First-principles data

Q: What does DFT (r2SCAN) give for CaRh2TlSi (space group I4mm) (at 5 GPa)?
A: The a is 4.143 angstrom, the lattice constant c is 10.79 angstrom, the mass per unit volume is 8.578 g cm⁻³, the mean NN distance is 2.541 angstrom and the average distance from the Tl site to its 5 nearest neighbors is 2.683 angstrom.

Q: What does DFT (r2SCAN) give for orthorhombic ordered PbS0.4Se0.6 (space group #71)?
A: The a is 4.306 angstrom, the lattice constant b is 6.105 angstrom, the lattice constant c is 21.56 angstrom, the mass per unit volume is 7.833 g cm⁻³, the mean NN distance is 3.015 angstrom and the average distance from Pb to its 6 nearest neighbors is 3.049 angstrom.

Q: What does DFT (r2SCAN) give for ScCo2Ag (space group P4/mmm)?
A: The a is 3.852 angstrom, the lattice constant c is 3.937 angstrom, the mass per unit volume is 7.692 g cm⁻³, the mean NN distance is 2.724 angstrom and the average distance from Co to its 12 nearest neighbors is 2.744 angstrom.

Q: What does DFT (r2SCAN) give for tetragonal MgGaN (space group #129)?
A: The a is 3.175 angstrom, the lattice constant c is 7.446 angstrom, the mass per unit volume is 4.780 g cm⁻³, the mean NN distance is 1.949 angstrom and the average nearest-neighbor distance for nitrogen atoms is 1.855 angstrom.

Task: estimate the hybrid DFT (HSE06) result for trigonal RbLiSnCl6 (space group #149).
Answer: a 6.587 angstrom, lattice constant c 7.353 angstrom, mass per unit volume 2.547 g cm⁻³, mean NN distance 2.561 angstrom, minimum distance from Sn to its nearest neighbors 2.448 angstrom and maximum distance from Sn to its first-shell neighbors 2.448 angstrom

Task: estimate the hybrid DFT (HSE06) result for orthorhombic Cd2HgZnTe4 (space group #25).
Answer: a 4.565 angstrom, lattice constant b 9.127 angstrom, lattice constant c 6.463 angstrom, mass per unit volume 6.174 g cm⁻³ and mean NN distance 2.755 angstrom

Q: What does hybrid DFT (HSE06) give for monoclinic HgZn3S2Se2 (space group #6) (uniaxial [100] strain of +3%)?
A: The a is 6.774 angstrom, the lattice constant b is 3.975 angstrom, the lattice constant c is 6.923 angstrom, the mass per unit volume is 5.512 g cm⁻³, the mean NN distance is 2.418 angstrom and the minimum distance from Zn to its nearest neighbors is 2.347 angstrom.

Q: What does hybrid DFT (HSE06) give for rhombohedral LuInSe2 (space group #160) (ε_biax = -1% in the (0001) plane)?
A: The a is 4.011 angstrom, the lattice constant c is 23.70 angstrom, the mass per unit volume is 6.753 g cm⁻³, the mean NN distance is 2.928 angstrom, the minimum distance from In to its nearest neighbors is 3.266 angstrom and the maximum distance from In to its first-shell neighbors is 3.332 angstrom.

Q: What does DFT (r2SCAN) give for Nb2MoRu (space group Fm-3m)?
A: The a is 6.376 angstrom, the mass per unit volume is 9.809 g cm⁻³ and the mean NN distance is 2.761 angstrom.

Task: estimate the r²SCAN+D3(BJ) result for monoclinic Sc4O4I3Br (space group #8).
Answer: a 18.98 angstrom, lattice constant b 3.836 angstrom, lattice constant c 7.143 angstrom, mass per unit volume 4.504 g cm⁻³, mean NN distance 2.385 angstrom and conventional unit cell angle β 92.30 °

Task: estimate the HSE06+D3 result for CuC4N3 (space group Ima2).
Answer: a 7.753 angstrom, lattice constant c 5.647 angstrom, mass per unit volume 2.166 g cm⁻³, mean NN distance 1.280 angstrom and average distance from Cu to its 3 nearest neighbors 1.912 angstrom

Task: estimate the DFT (r2SCAN) result for Co2NiSi3P6 (space group C2).
Answer: a 11.80 angstrom, lattice constant b 4.970 angstrom, lattice constant c 7.305 angstrom, mass per unit volume 3.736 g cm⁻³, mean NN distance 2.180 angstrom and conventional unit cell angle β 112.1 °

Q: What does DFT (r2SCAN) give for tetragonal AgCuTlInSe4 (space group #82)?
A: The a is 6.029 angstrom, the lattice constant c is 11.80 angstrom, the mass per unit volume is 6.243 g cm⁻³ and the mean NN distance is 2.501 angstrom.

Q: What does DFT (r2SCAN) give for SrPdAuSi2 (space group F222)?
A: The a is 6.179 angstrom, the lattice constant b is 6.191 angstrom, the lattice constant c is 9.987 angstrom, the mass per unit volume is 7.775 g cm⁻³, the mean NN distance is 2.647 angstrom and the average distance from Si to its 5 nearest neighbors is 2.514 angstrom.

Experimentally, unstrained HfO2 (tetragonal, P42/nmc) has a density of 10.1 g/cm³.
Q: What does DFT (r2SCAN) give for HfO2 (space group P42/nmc) (+2% uniaxial strain along [110])?
A: The a is 3.604 angstrom, the lattice constant c is 5.188 angstrom, the mass per unit volume is 10.38 g cm⁻³, the mean NN distance is 2.066 angstrom, the minimum distance from Hf to its nearest neighbors is 2.066 angstrom and the maximum distance from Hf to its first-shell neighbors is 2.066 angstrom.

Task: estimate the hybrid DFT (HSE06) result for trigonal Cd3Zn3S2Se4 (space group #156).
Answer: a 4.113 angstrom, lattice constant c 20.38 angstrom, mass per unit volume 5.081 g cm⁻³, mean NN distance 2.481 angstrom, minimum distance from Cd to its nearest neighbors 2.533 angstrom and maximum distance from Cd to its first-shell neighbors 2.656 angstrom

Task: estimate the DFT (r2SCAN) result for LaScO2S (space group P4mm).
Answer: a 3.963 angstrom, lattice constant c 5.850 angstrom, mass per unit volume 4.481 g cm⁻³ and mean NN distance 2.236 angstrom

Q: What does DFT (r2SCAN) give for tetragonal HfTaAl2 (space group #123)?
A: The a is 4.112 angstrom, the lattice constant c is 4.141 angstrom, the mass per unit volume is 9.805 g cm⁻³ and the mean NN distance is 2.908 angstrom.

Task: estimate the DFT (r2SCAN) result for Mg2Cd2SeTe3 (space group Fmm2).
Answer: a 9.057 angstrom, lattice constant b 9.065 angstrom, lattice constant c 12.72 angstrom, mass per unit volume 4.678 g cm⁻³ and mean NN distance 2.692 angstrom

Q: What does DFT-PBEsol give for hexagonal Y2AgAuTe (space group #187)?
A: The a is 4.535 angstrom, the lattice constant c is 7.181 angstrom, the mass per unit volume is 7.922 g cm⁻³, the mean NN distance is 2.942 angstrom, the minimum distance from Te to its nearest neighbors is 3.232 angstrom and the maximum distance from Te to its first-shell neighbors is 3.590 angstrom.

Experiment gives PtSi (Pnma) a = 5.61, b = 3.6, c = 5.95 Å (powder, X-ray diffraction, on the paper's own axes) and a density of 12.4 g/cm³ (MnP type).
Q: What does DFT-PBEsol give for orthorhombic PtSi?
A: The a is 5.573 angstrom, the lattice constant b is 3.610 angstrom, the lattice constant c is 5.923 angstrom, the mass per unit volume is 12.44 g cm⁻³ and the mean NN distance is 2.422 angstrom.

Q: What does DFT (r2SCAN) give for tetragonal ordered MgSe0.5Te0.5 (space group #122) (ε_biax = -2.4% in the (001) plane)?
A: The a is 6.061 angstrom, the lattice constant c is 12.75 angstrom, the mass per unit volume is 3.618 g cm⁻³, the mean NN distance is 2.627 angstrom, the minimum distance from Se to its nearest neighbors is 2.579 angstrom and the maximum distance from Se to its first-shell neighbors is 2.579 angstrom.

Q: What does DFT (r2SCAN) give for trigonal AlB2As3 (space group #156)?
A: The a is 3.580 angstrom, the lattice constant c is 8.991 angstrom, the mass per unit volume is 4.550 g cm⁻³ and the mean NN distance is 2.131 angstrom.

Q: What does DFT (r2SCAN) give for trigonal PdAuNiSn2 (space group #156)?
A: The a is 4.390 angstrom, the lattice constant c is 5.494 angstrom, the mass per unit volume is 10.85 g cm⁻³ and the mean NN distance is 2.654 angstrom.

Task: estimate the DFT (r2SCAN) result for CaCo2SiSb (space group I4mm) (-1.2% biaxial strain in the (001) plane).
Answer: a 3.927 angstrom, lattice constant c 10.92 angstrom, mass per unit volume 6.071 g cm⁻³, mean NN distance 2.449 angstrom, minimum distance from Sb to its nearest neighbors 2.480 angstrom and maximum distance from Sb to its first-shell neighbors 2.480 angstrom

Q: What does r²SCAN+D3(BJ) give for Zr3Ti3Te4 (space group Amm2) (+1% uniaxial strain along [100])?
A: The a is 5.157 angstrom, the lattice constant b is 5.097 angstrom, the lattice constant c is 18.09 angstrom, the mass per unit volume is 6.478 g cm⁻³, the mean NN distance is 2.859 angstrom and the minimum distance from Ti to its nearest neighbors is 2.826 angstrom.

Q: What does DFT (r2SCAN) give for Nb2Pt (space group I4/mcm) (-0.8% biaxial strain in the (001) plane)?
A: The a is 6.340 angstrom, the lattice constant c is 5.231 angstrom, the mass per unit volume is 12.03 g cm⁻³, the mean NN distance is 2.692 angstrom, the minimum distance from Nb to its nearest neighbors is 2.731 angstrom and the maximum distance from Nb to its first-shell neighbors is 2.739 angstrom.

Q: What does DFT-PBEsol give for tetragonal LuCoSi (space group #129)?
A: The a is 3.830 angstrom, the lattice constant c is 6.479 angstrom, the mass per unit volume is 9.154 g cm⁻³ and the mean NN distance is 2.481 angstrom.

Q: What does rVV10 give for VSeCl (space group P21/m) (remark: doubtful: the run may have ended in a false, metastable or unconverged electronic or spin state)?
A: The a is 6.307 angstrom, the lattice constant b is 3.316 angstrom, the lattice constant c is 5.896 angstrom, the mass per unit volume is 4.460 g cm⁻³, the mean NN distance is 2.459 angstrom and the average distance from Cl to its 3 nearest neighbors is 2.543 angstrom.

Task: estimate the DFT (r2SCAN) result for rhombohedral ordered Si0.5Ge0.25Sn0.25 (space group #160) (at 8 GPa).
Answer: a 3.946 angstrom, lattice constant c 19.59 angstrom, mass per unit volume 4.667 g cm⁻³, mean NN distance 2.379 angstrom, minimum distance from Ge to its nearest neighbors 2.324 angstrom and maximum distance from Ge to its first-shell neighbors 2.497 angstrom

Experimentally, Ag3Sn (Pmmn) has a = 2.99, c = 4.81 Å (on the paper's own axes).
Task: estimate the DFT (r2SCAN) result for ε-Ag3Sn (space group #59) (uniaxial [010] strain of +1.5%) (remark: doubtful: the k-mesh, or the interpolation on it, may be too coarse).
Answer: a 4.803 angstrom, lattice constant b 6.095 angstrom and lattice constant c 5.166 angstrom

Q: What does DFT (r2SCAN) give for orthorhombic ordered Cs0.2Rb0.8Cl (space group #71)?
A: The a is 4.723 angstrom, the lattice constant b is 6.712 angstrom, the lattice constant c is 23.71 angstrom, the mass per unit volume is 2.881 g cm⁻³ and the mean NN distance is 3.307 angstrom.